Simulation summary

MnPSe3 (manganese phosphorus triselenide) [R-3] / r²SCAN+rVV10 / DOS effective mass of electrons mde: 4.21 m_0 / minimum directional electron effective mass: 0.73 m_0 / splitting between the lowest and next conduction bands at the conduction band minimum: 0.41 eV / DOS effective mass md* for holes: 7.34 m_0 / lowest hole effective mass in any crystal direction: 1.89 m_0 / hole effective mass in the heaviest direction: 3.86 m_0
Cs2TlSbBr6 [Fm-3m] / r²SCAN / DOS effective mass of electrons mde: 1.032 m_0 / minimum directional electron effective mass: 0.309 m_0 / largest principal value of the conduction-band effective mass tensor: 0.309 m_0 / splitting between the lowest and next conduction bands at the conduction band minimum: 0.00 eV / DOS effective mass md* for holes: 0.16 m_0 / lowest hole effective mass in any crystal direction: 0.17 m_0
GaSiS [R-3m] / r²SCAN+rVV10 / DOS effective mass of electrons mde: 0.21 m_0 / minimum directional electron effective mass: 0.21 m_0 / largest principal value of the conduction-band effective mass tensor: 0.25 m_0 / splitting between the lowest and next conduction bands at the conduction band minimum: 0.97 eV / DOS effective mass md* for holes: 1.17 m_0 / lowest hole effective mass in any crystal direction: 0.27 m_0
delafossite CuAlO2 [R-3m] / r²SCAN / DOS effective mass of electrons mde: 0.87 m_0 / minimum directional electron effective mass: 0.40 m_0 / largest principal value of the conduction-band effective mass tensor: 1.35 m_0 / splitting between the lowest and next conduction bands at the conduction band minimum: 4.61 eV / DOS effective mass md* for holes: 17.53 m_0 / lowest hole effective mass in any crystal direction: 1.85 m_0 [experiment: hole mass = 0.6 m_e (delafossite 3R, single crystal, in the basal plane, 300 K, ARPES)]
spinel CdGa2O4 [Fd-3m] / r²SCAN / DOS effective mass of electrons mde: 0.24 m_0 / minimum directional electron effective mass: 0.24 m_0 / largest principal value of the conduction-band effective mass tensor: 0.24 m_0 / splitting between the lowest and next conduction bands at the conduction band minimum: 4.33 eV / DOS effective mass md* for holes: 12.84 m_0 / lowest hole effective mass in any crystal direction: 1.72 m_0
HgMoO4 [C2/c] / r²SCAN / DOS effective mass of electrons mde: 1.97 m_0 / minimum directional electron effective mass: 0.38 m_0 / largest principal value of the conduction-band effective mass tensor: 2.72 m_0 / splitting between the lowest and next conduction bands at the conduction band minimum: 0.49 eV / DOS effective mass md* for holes: 2.94 m_0 / lowest hole effective mass in any crystal direction: 0.86 m_0
Te3Cl2 (tritellurium dichloride) [P2_1/c] / r²SCAN+rVV10 / DOS effective mass of electrons mde: 2.84 m_0 / minimum directional electron effective mass: 1.08 m_0 / largest principal value of the conduction-band effective mass tensor: 2.56 m_0 / splitting between the lowest and next conduction bands at the conduction band minimum: 0.19 eV / DOS effective mass md* for holes: 3.35 m_0 / lowest hole effective mass in any crystal direction: 0.87 m_0
LiGe2Cl3 [P-3m1] / r²SCAN+D4 / DOS effective mass of electrons mde: 0.32 m_0 / minimum CB to CB+1 separation ΔE_min around the CBM: 0.00 eV / minimum directional electron effective mass: 0.05 m_0 / splitting between the lowest and next conduction bands at the conduction band minimum: 0.00 eV / DOS effective mass md* for holes: 1.51 m_0 / minimum VB1–VB2 splitting over states near the VBM: 0.00 eV